Within DFT-r2SCAN, vacancy-ordered double perovskite cesium hexachloromolybdate(IV) in Fm-3m is found to have an average volume per atom of 30.8 Å³ per atom. In experiments on it, the volume is 29.58 Å³/atom (293 K, diffraction).
MgZn2O3 in Imm2 (+2.4% uniaxial strain along [001]) was studied in vdW-DF2, where its average volume per atom equals 13.0 Å³ per atom.